1. Co2B [I4/mcm]: r2SCAN-L lattice constant a 4.939 angstrom, c-axis length 4.282 angstrom; vs experiment: a = 5.01, c = 4.21 Å (CuAl2 type (C16))
2. orthorhombic SiSe₂: LAK E_f -0.47 eV/atom; vs experiment: formation enthalpy = -180 kJ/mol, or -0.61 eV/atom (298 K, thermochemical tables)
3. rutile-type CrO₂: revPBE+D3 μ_spin(Cr) 1.75 μB
4. Al: GGA-PBE aggregate shear modulus 29.9 GPa, Young's modulus of a randomly oriented polycrystal 79.7 GPa, ν_iso 0.331, c11 113 GPa, c12 61.3 GPa, c13 61.3 GPa; vs experiment: shear modulus = 26 GPa (fcc), Young's modulus = 70 GPa (bulk), Poisson's ratio = 0.33 (>99.5% pure), C11 = 108 GPa (fcc, single crystal, 298 K), C12 = 60.41 GPa (single crystal, 300 K)
5. C40 NbSi₂: optB86b-vdW lattice constant a 4.805 angstrom, c-axis length 6.606 angstrom; vs experiment: a = 4.797, c = 6.592 Å (CrSi2 type)
6. Ca₂N [R-3m]: r2SCANh aggregate shear modulus 16.1 GPa, Young's modulus of a randomly oriented polycrystal 42.1 GPa, ν_iso 0.310, c11 109 GPa, c12 29.8 GPa, c13 5.0 GPa
7. Tl₄PbTe₃ [I4/mcm]: r2SCAN0 calculated smallest direct band-gap energy Eg,dir 1.22 eV; vs experiment: band gap = 0.19 eV (tetragonal, single crystal, ellipsometry / UV-vis diffuse reflectance)
8. C14 ZrAl2 [P63/mmc]: MS2 V/N 17.5 Å³/atom
9. o-Fe₇C₃ [Pnma]: PBE+D3 aggregate shear modulus 104 GPa, Young's modulus of a randomly oriented polycrystal 277 GPa, ν_iso 0.325, c11 386 GPa, c12 183 GPa, c13 190 GPa
10. Co₃Al₂Si₃O₁₂ garnet: optB86b-vdW calculated smallest direct band-gap energy Eg,dir 0.97 eV
11. Ba₂GdInTe₅ [Cmc2₁]: LAK lattice constant a 4.648 angstrom, unit-cell edge length b 20.946 angstrom, c-axis length 14.602 angstrom; vs experiment: a = 4.501 Å (153 K, X-ray diffraction, on the paper's own axes)
12. RbPSe₆ [Pca2₁]: GGA-PBE calculated band gap 1.88 eV
13. KF [Fm-3m]: LAK (remark: without LO-TO splitting) highest-frequency Γ mode without LO–TO splitting 216 cm⁻¹; vs experiment: highest zone-centre phonon = 185.8 cm⁻¹
14. GaSb, on the r2SCAN+rVV10 structure: AFQMC (remark: in a supercell of 8 atoms, carried to the infinite crystal by the RPA) V/N 28.0 Å³/atom
15. Na₂Ti₂Sb₂O [I4/mmm]: B3LYP V/N 21.4 Å³/atom; vs experiment: volume = 20.40 Å³/atom (diffraction)
16. A15 Cr₃Ga: B3LYP μ_spin(Cr) 3.40 μB
17. LiCa₃OsO₆ [R-3c]: r2SCAN0 μ_spin(Os) 1.42 μB; vs experiment: ordered moment = 2.2 μB (for Os, neutron powder diffraction)
18. Mo₂S₃ [P2₁/m]: DFT-LDA E_f -0.88 eV/atom; vs experiment: formation enthalpy = -407.1 kJ/mol
19. AlB2-type TaB2 [P6/mmm]: DFT-LDA bulk modulus K 334 GPa; vs experiment: bulk modulus = 336.3 GPa (AlB2-type hexagonal, powder, equation of state from high-pressure X-ray diffraction)
20. Nb₃Se₅Cl₇ [P2₁/m], on the r2SCAN+rVV10 structure: CAM-B3LYP calculated band gap 4.95 eV; vs experiment: band gap = 1.49 eV (monoclinic, 300 K)
21. Ca(OH)2 [P-3m1]: optB86b-vdW V/N 10.7 Å³/atom; vs experiment: volume = 10.96 Å³/atom (diffraction)
22. Cs₂PdSe₈ [I4₁/acd]: revPBE+D3 V/N 32.2 Å³/atom
23. Pb₂(VO)₃(SeO₃)₅ [Pnma]: r2SCAN0 calculated band gap 5.19 eV; vs experiment: Pb2(VO)3(SeO3)5 (orthorhombic): band gap = 3.14 eV
24. double perovskite Cs₂NaFeCl₆: r2SCAN+U+rVV10 (remark: without LO-TO splitting) highest-frequency Γ mode without LO–TO splitting 297 cm⁻¹; vs experiment: highest zone-centre phonon = 299.7 cm⁻¹ (single crystal, 110 K, polarised Raman scattering)
25. antifluorite Mg₂Si, on the r2SCAN structure: r2SCAN0 calculated band gap 1.30 eV; vs experiment: band gap = 0.77 eV (extrapolated to 0 K)
26. D022 TiAl₃ [I4/mmm]: r2SCANh V/N 15.6 Å³/atom
27. Cs2SnI6 [Fm-3m]: DFT-LDA V/N 39.9 Å³/atom; vs experiment: volume = 43.67 Å³/atom (293 K, diffraction)
28. wurtzite AgI: RPBE aggregate shear modulus 5.92 GPa, Young's modulus of a randomly oriented polycrystal 16.1 GPa, ν_iso 0.361, c11 27.7 GPa, c12 16.5 GPa, c13 13.4 GPa; vs experiment: shear modulus = 4.4 GPa (β), Young's modulus = 12 GPa (β), Poisson's ratio = 0.4 (β), C11 = 29.3 GPa (β, single crystal, 298 K, constant electric field), C12 = 21.3 GPa (wurtzite, 298 K), C13 = 19.6 GPa (wurtzite, 298 K)
29. LaVO₄ [P2₁/c]: GGA-PBEsol V/N 13.6 Å³/atom; vs experiment: volume = 13.90 Å³/atom (293 K, diffraction)
30. KEuGeS₄ [P2₁]: rVV10 E_f -1.19 eV/atom
31. CaI₂ [P-3m1]: GGA-PBEsol E_f -1.62 eV/atom; vs experiment: formation enthalpy = -128.3 kcal/mol (298 K)
32. MnGeAs₂ [I-42d]: BEEF-vdW (remark: in its own antiferromagnetic order) net magnetization 0.00 μB/atom